Computed values

hexagonal titanium tungsten aluminum carbide Ti$_2$W$_2$Al$_2$C$_5$ in P$\bar{6}$m2
functional: PBEsol
volume: 10.7 Å³ per atom

trigonal barium magnesium niobate in P$\bar{3}$m1
functional: r2SCAN
volume: 13.7 Å³ per atom
expt.: volume 13.64 Å³/atom (diffraction)

trigonal Pt$_2$Ga$_3$ intermetallic in P$\bar{3}$m1
functional: r²SCAN+rVV10
volume: 16.2 Å³ per atom
expt.: volume 15.95 Å³/atom (diffraction)

NaVO2(OH)2 in P212121
functional: r2SCAN
volume: 11.0 Å³ per atom

tetragonal BPSe$_2$S$_2$ in P$\bar{4}$
functional: r²SCAN+rVV10
volume: 20.5 Å³ per atom

triclinic Er$_4$Cu(C$_2$O$_4$)$_2$(HPO$_3$)$_4$(OH)·7H$_2$O in P1
functional: r2SCAN
volume: 10.3 Å³ per atom

monoclinic cobalt tin tantalum sulfide CoSn$_2$TaS$_8$ in Pm
functional: r²SCAN+rVV10
volume: 20.8 Å³ per atom

orthorhombic PtIrBrCl$_7$ in C222
functional: r²SCAN+rVV10
volume: 24.0 Å³ per atom